DFT results

Compound; Symmetry; Case; measured; Theory; Remark; Result
MnCoGe; Pnma; +3.38% shear strain between [100] and [001]; unstrained MnCoGe (Pnma): ordered moment 3.54 μB (for Mn, 1.2 K, neutron powder diffraction); GGA-PBEsol; -; "density of electronic states g(E) within roughly 0.4 eV on either side of the Fermi level 0.622 states/eV per atom; DOS spin polarization near EF -31.61 %; maximum spin magnetic moment on a single atom 2.985 Bohr magnetons; E_strain 2.981 meV atom⁻¹; shear stress τ 2.265 GPa"
C12H12N2Te2; P-1, No. 2; +3% uniaxial strain along [001], other dimensions held; -; r²SCAN+D3(BJ); -; electron effective mass 1.18 m₀
hafnium platinum oxide HfPtO4; Cmmm, No. 65; -; -; GGA-PBEsol; -; bulk modulus 246 GPa
η-AuSn4; Ccce; started as Ccce; -; HSE; -; density of electronic states g(E) within roughly 0.2 eV on either side of the Fermi level 0.356 states/eV per atom
chromium zirconium selenide Cr4ZrSe8; P-3m1, No. 164; -; -; PBEsol+SOC; -; "density of electronic states g(E) within roughly 0.4 eV on either side of the Fermi level 0.430 states/eV per atom; maximum spin magnetic moment on a single atom 2.741 Bohr magnetons; maximum absolute local orbital moment 0.009 Bohr magnetons"
TiCrSiC3; P3m1, No. 156; on the lattice of WTiSiC3; -; PET-OMat-S (machine-learned potential); -; "c44 34.55 GPa; Poisson's ratio (Hill) 0.297"
ZnRb2Po2; Ibam, No. 72; -; -; PET-MAD-S 1.6 (machine-learned potential); -; E_form -0.9 eV atom⁻¹
low cristobalite (SiO2); -; -; SiO2 (phase not stated): band gap 9.0 eV (300 K); TPSS; -; calculated Eg 6.2 eV
PdRhLa2B2N2; P-4m2, No. 115; -; -; GGA-PBEsol; -; E_form -1.1 eV atom⁻¹
cadmium beryllium telluride Cd3Be2Te5; Imm2, No. 44; -; -; DFT-LDA; -; electron effective mass 0.10 m₀
CCl4; C2/c, No. 15; at 8 GPa; -; r²SCAN+D3(BJ)-ATM; -; calculated Eg 4.1 eV
magnesium niobium sulfide Mg3Nb2S8; C2/m, No. 12; -; -; HSE; -; calculated direct gap Eg,dir 2.711 eV
Fe-Mn-Ni compound Fe12Mn3Ni; Pm-3m, No. 221; -; -; PET-OMat-S (machine-learned potential); -; wavenumber of the lowest-lying optical phonon at the Brillouin zone centre (negative if imaginary) 147.0 cm⁻¹
V-Fe-Ir compound V2FeIr9; P4/mmm, No. 123; -; -; SevenNet-0 (machine-learned potential); not the ground state; wavenumber of the lowest-lying optical phonon at the Brillouin zone centre (negative if imaginary) 57.19 cm⁻¹
LuSeCl; Pmmn, No. 59; -; -; LDA (VWN); doubtful; reciprocal of the direction-averaged inverse hole effective mass 0.570 m₀
La2GeCl2; R-3m, No. 166; -; -; rev-vdW-DF2; -; volume 30 Å^3/atom